Calculated properties

Crystal & Space group & System & Method & Remark & Result & experimental value \\
\hline
NbWReS6 & - & 2D form, both in-plane lattice constants changed by +3.6% & GLLB-SC & - & hole mass (harmonic mean over directions) 1.764 m_e & - \\
Mg2Zn3O5 & Cm & +1% uniaxial strain parallel to [100] & SevenNet-l3i5 (machine-learned potential) & - & volume 12.4 Å³ per atom & - \\
YScBN3 & Imm2 & - & PBEsol & without LO-TO splitting & highest zone-center phonon 676 cm⁻¹ & - \\
CuSbTe2 & R3m & - & PBE & - & formation energy 0.08 eV per atom & - \\
InTlBi2 & P3m1 & - & PBEsol & - & volume 39.1 Å³ per atom & - \\
cubic BaZrO3 & Pm-3m & +4.5% biaxial strain in the (001) plane, other dimensions held & LDA & - & computed band gap 2.72 eV & unstrained BaZrO3 (Pm-3m): band gap = 4.93 eV (powder, diffuse reflectance) \\
MnFePt2 & I-4m2 & -1% uniaxial strain parallel to [001] & r²SCAN+rVV10 & - & magnetic moment 0.15 μB per atom & - \\
ZrTi3N4 & R-3m & ε_biax = +3% in the (0001) plane, all other strains zero & LDA & - & density of states within about 0.2 eV of the Fermi level 0.443 states/eV per atom & - \\